Simulation summary

BaSrHf2O6 (space group Fm-3m)
functional: DFT (PBE)
remark: without LO-TO splitting
maximum zone-center phonon frequency (no LO-TO splitting): 819 cm⁻¹

L12-ordered Fe3Pd
functional: DFT (PBEsol)
remark: without LO-TO splitting
maximum zone-center phonon frequency (no LO-TO splitting): 290 cm⁻¹

boron nitride (space group P-6m2)
functional: r²SCAN+rVV10
remark: without LO-TO splitting
maximum zone-center phonon frequency (no LO-TO splitting): 1367 cm⁻¹
expt.: BN (hexagonal, AA' stacking, P63/mmc): highest zone-centre phonon 1366 cm⁻¹ (Raman spectroscopy)

theta-TaN (space group P-6m2), +1.2% uniaxial strain along [0001]
functional: DFT (PBE)
remark: without LO-TO splitting
maximum zone-center phonon frequency (no LO-TO splitting): 510 cm⁻¹

LiMg (space group P-6m2), -1.5% biaxial strain in the (10-10) plane
functional: CHGNet 0.3.0 (machine-learned potential)
remark: without LO-TO splitting
maximum zone-center phonon frequency (no LO-TO splitting): 295 cm⁻¹

B1 aluminum nitride, +2% uniaxial strain along [111]
functional: PBE+D3
remark: without LO-TO splitting
maximum zone-center phonon frequency (no LO-TO splitting): 443 cm⁻¹
expt.: AlN (F-43m): highest zone-centre phonon 646 cm⁻¹ (film, infrared spectroscopic ellipsometry)

SbB5N6 (space group Amm2)
functional: GFN1-xTB (tight binding)
remark: without LO-TO splitting
maximum zone-center phonon frequency (no LO-TO splitting): 1526 cm⁻¹

In2Al5As5Sb2 (space group R3m)
functional: DFT (PBEsol)
remark: without LO-TO splitting
maximum zone-center phonon frequency (no LO-TO splitting): 354 cm⁻¹